* Mg6SSe4Te (P3m1): MACE-MPA-0 (machine-learned potential) bulk modulus 46 GPa
* KCuH3 (I4/mmm), on the lattice of KAuH3: r²SCAN bulk modulus 7 GPa
* CsBe4As3 (P4/mmm): MACE-MPA-0 (machine-learned potential) bulk modulus 41 GPa
* SrMgCu4Sn2 (R-3m): SevenNet-l3i5 (machine-learned potential) bulk modulus 65 GPa
* V4AlGa (Cmmm): PET-OMat-S (machine-learned potential) bulk modulus 152 GPa
* TiWV2C4 (C2/m): r²SCAN bulk modulus 321 GPa
* TaWCo4 (P-3m1): PET-OMat-S (machine-learned potential) bulk modulus 222 GPa
* SnSb4Se7 (P-3m1): rev-vdW-DF2 bulk modulus 41 GPa
* K2Li2HfTe4 (C2/m): PET-OMAD-S+D3(BJ) (machine-learned potential) bulk modulus 31 GPa
* Nb4ZrB6 (Cmmm): PET-OMat-S (machine-learned potential) bulk modulus 252 GPa
* CdHg3ZnSe5 (Imm2): PET-MAD-S 1.6 (machine-learned potential) bulk modulus 49 GPa
* VO2 (Fm-3m), on the lattice of WO2: PET-OMat-S (machine-learned potential) bulk modulus 114 GPa [expt.: unstrained VO2 (monoclinic M1, P21/c): bulk modulus 194 GPa (single crystal, 300 K, single-crystal XRD equation of state)]
* SnSi4 (I4_1/amd), on the lattice of GeSi4: GFN1-xTB (tight binding) bulk modulus 108 GPa
* CrRuIr2 (P4/mmm), on the lattice of NbRuIr2: r²SCAN (remark: doubtful) bulk modulus 190 GPa
* CoAl2 (Fm-3m): r²SCAN bulk modulus 127 GPa
* CaCd2AsSb (P3m1): r²SCAN bulk modulus 49 GPa
* AlB6P7 (R3): PET-OMat-S (machine-learned potential) bulk modulus 134 GPa
* MgZrPdZn (F-43m): GGA-PBEsol bulk modulus 115 GPa
* CuAsN2 (I-42d): vdW-DF2 bulk modulus 112 GPa
* La2TiZnSb2O2 (P-4m2): HSE06 bulk modulus 73 GPa
* PtCoAl (P6_3/mmc): GGA-PBEsol bulk modulus 205 GPa
* KVSe2 (P6_3/mmc): SG4 bulk modulus 61 GPa
* Cs2TlRhCl6 (Fm-3m): r²SCAN bulk modulus 24 GPa
* Co2Pd3 (C2/m): MACE-MPA-0 (machine-learned potential) bulk modulus 174 GPa